We ran r2SCAN on Re3Co (R-3m, No. 166) and found that its cell volume per atom is 13.5 Å³/atom.
We ran r2SCAN on CsRbSmYS4 (Pmma, No. 51) and found that its cell volume per atom is 29.0 Å³/atom.
We ran r2SCAN+rVV10 on Li4Ag5CuCd4In10S24 (P-4) and found that its cell volume per atom is 23.5 Å³/atom.
When CoGe4As2 (P-3m1, No. 164) is calculated with r2SCAN, the cell volume per atom is 17.9 Å³/atom.
When La2Se2S (Pnma, No. 62) is calculated with r2SCAN+rVV10, the cell volume per atom is 27.0 Å³/atom.
We ran r2SCAN on BeZnP4 (P43, No. 78) and found that its cell volume per atom is 18.0 Å³/atom.
When BiSe (Fm-3m) is measured, the volume is 26.87 Å³/atom (diffraction). We ran r2SCAN+D4 on BiSe (Cmcm, No. 63) and found that its cell volume per atom is 27.7 Å³/atom.
We ran r2SCAN+rVV10 on Zn4In3Ga3As6Te4 (P1, No. 1) and found that its cell volume per atom is 26.3 Å³/atom.
When L12 Co3Al is calculated with r2SCAN, the cell volume per atom is 11.5 Å³/atom.
When Hf5BN4 (I4/m) is calculated with r2SCAN, the cell volume per atom is 12.0 Å³/atom.
When AgMg2GaSe4 (I-42m, No. 121) is calculated with HSEsol, the cell volume per atom is 25.0 Å³/atom.
We ran r2SCAN on RbKNaTlF6 (P-1) and found that its cell volume per atom is 17.9 Å³/atom.
We ran r2SCAN on Ti13Nb3N16 (Pm-3m, No. 221) and found that its cell volume per atom is 9.7 Å³/atom.
When TiFeSb (P63mc) is calculated with r2SCAN, the cell volume per atom is 17.2 Å³/atom.
When LuHfTaO6 (Pna21) is calculated with HSE06, the cell volume per atom is 12.2 Å³/atom.
We ran r2SCAN+rVV10 on CdZnS2 (I-42d, No. 122) and found that its cell volume per atom is 22.0 Å³/atom.
We ran r2SCAN on Sm2MgGe2 (P4/mbm, No. 127) and found that its cell volume per atom is 23.6 Å³/atom.
We ran r2SCAN on LaYO2(O2) (P21/m, No. 11) and found that its cell volume per atom is 14.2 Å³/atom.
We ran r2SCAN on CoSnTe (Pbca) and found that its cell volume per atom is 20.3 Å³/atom.
Experiment gives Ca4TiN4 (P-1) a volume of 15.77 Å³/atom (diffraction). When Ca4TiN4 (Cmcm, No. 63) is calculated with r2SCAN, the cell volume per atom is 16.0 Å³/atom.
We ran r2SCAN on Pr8BiV4O20(AsO4)3 (I-42m, No. 121) and found that its cell volume per atom is 15.0 Å³/atom.
When ZrRe3N6 (P63/mcm) is calculated with r2SCAN, the cell volume per atom is 11.5 Å³/atom.
In the lab, Si3N4 (P63/m) shows a volume of 10.39 Å³/atom (200 K, diffraction). We ran r2SCAN on Si3N4 (P2/m) and found that its cell volume per atom is 11.4 Å³/atom.
When PbSn2O6 (P42/mnm, No. 136) is calculated with r2SCAN, the cell volume per atom is 12.7 Å³/atom.
When La2HfTe4S (Pbam, No. 55) is calculated with r2SCAN+rVV10, the cell volume per atom is 29.4 Å³/atom.
We ran r2SCAN on CsNbTe2 (P63/mmc, No. 194) and found that its cell volume per atom is 31.2 Å³/atom.
In experiments on K2Zn(SO4)2·6H2O (P21/c), the volume is 10.62 Å³/atom (diffraction). When K2Zn(SO4)2·6H2O Tutton salt is calculated with r2SCAN, the cell volume per atom is 10.4 Å³/atom.
When K2Y2Sc10Ge3S12 (C2/m, No. 12) is calculated with r2SCAN, the cell volume per atom is 21.9 Å³/atom.
We ran r2SCAN on Ca3Pd2C12 (R-3m, No. 166) and found that its cell volume per atom is 12.3 Å³/atom.
When FeCoNi2Rh3Zn3 (R3m, No. 160) is calculated with r2SCAN, the cell volume per atom is 12.6 Å³/atom.
When CuMgTeSe3O10 (P-1) is calculated with r2SCAN+U+rVV10, the cell volume per atom is 13.4 Å³/atom.
We ran r2SCAN on Pd2Cu5Hg2 (Cmmm) and found that its cell volume per atom is 14.6 Å³/atom.